α-MoSi₂ in I4/mmm, no. 139, +2.4% uniaxial strain along [001], other dimensions held / PET-MAD-S 1.6 (machine-learned potential) / elastic strain energy: 10.71 meV/atom / uniaxial tensile stress (negative in compression): 10.29 GPa
LaAgO₂ in P6₃/mmc, no. 194 / BLYP / static ε_r: 12.6
Fe₅Pd in P3̄m1, no. 164, on the lattice of Fe5Ni / DFT-PBE / net spin moment: 2.18 Bohr magnetons per atom
Mg₃ZnO₄ in Pm3̄m, no. 221, +2.4% uniaxial strain along [111], other dimensions held / GW (G0W0@PBE) / theoretical E_g^dir: 5.168 eV
AgCoTi₂F₁₁ in C2/m, no. 12 / PBE+U / a: 9.030 angstrom / b-axis lattice constant: 6.730 angstrom / c: 7.467 angstrom / conventional-cell β: 115.1 °
LaYAl₂O₆ in R32, no. 155 / DFT-PBEsol (remark: doubtful) / hole effective mass (harmonic mean over directions): 0.988 m_e
YAgOSe in R3m, no. 160 / PET-OMAD-S (machine-learned potential) / average volume per atom: 18.0 Å^3/atom
K4ZnBi2 in C2221 / HSE06@PBE / theoretical band gap: 0.94 eV
Ba₂NCl in R3̄m, no. 166 / DFT (LDA) / E_form: -1.89 eV atom⁻¹
La₂BiAlO₆ in P4/mmm, no. 123 / DFT-PBEsol / density: 7.280 g/cm^3 / mean distance to the closest neighbouring atom: 2.113 angstrom / a: 4.156 angstrom / c: 8.054 angstrom / average of the 6 shortest interatomic distances from the Bi site: 2.138 angstrom
Ge5SiN8 in F-43m, +4.5% uniaxial strain along [111], other dimensions held / PBE+D3(BJ) (remark: doubtful) / hole effective mass (harmonic mean over directions): 1.039 m_e
LaGa₆ in Pm3̄m, no. 221 / DFT-PBEsol / average volume per atom: 28.1 Å^3/atom
K₂AgRuF₆ in Fm3̄m, no. 225 / SCAN / net spin moment: 0.10 Bohr magnetons per atom
TiW₂AlCo₈ in P3m1, no. 156 / DFT-PBEsol / average volume per atom: 11.7 Å^3/atom
Ca₂BiNbO₆ in I4/m, no. 87, on the lattice of Sr2BiNbO6 / DFT (r2SCAN) / hole effective mass (harmonic mean over directions): 0.473 m_e
WMoS2Se2 in P3m1, +1.5% biaxial strain in the (0001) plane, other dimensions held / vdW-DF-C09 / theoretical E_g^dir: 1.338 eV; vs experiment: WMoS2Se2 (alloy, P63/mmc): optical gap = 1.74 eV (nanostructure, UV-Vis absorbance)
TiMoS2Se2 in P3m1 / rev-vdW-DF2 / average volume per atom: 19.3 Å^3/atom
GeSnO₄ in Cmmm, no. 65, -1.5% uniaxial strain along [010] / LAK / theoretical band gap: 2.08 eV
Cs₂SrV₄O₁₂ in P4/mmm, no. 123, +3% uniaxial strain along [001] / GLLB-SC (remark: doubtful) / hole effective mass (harmonic mean over directions): 3.993 m_e
GeO₂ in P6₃/mmc, no. 194 / DFT (LDA) / average volume per atom: 21.0 Å^3/atom; vs experiment: GeO2 (P42/mnm): volume = 9.22 Å³/atom (diffraction)
LuYSc₂O₆ in P4/mmm, no. 123 / DFT (r2SCAN) / conduction-band effective mass: 0.55 m_e
TiNbAlC in P-3m1, +2.4% uniaxial strain along [0001] / DFT (r2SCAN) / mean lateral strain ε_lat: -0.460 %
BaSb₂ in P2₁/m, no. 11, +3% biaxial strain in the (001) plane / DFT (LDA) / average volume per atom: 34.0 Å^3/atom
Ga₃SbN₄ in Cm, no. 8 / HSE06@PBE / theoretical E_g^dir: 1.971 eV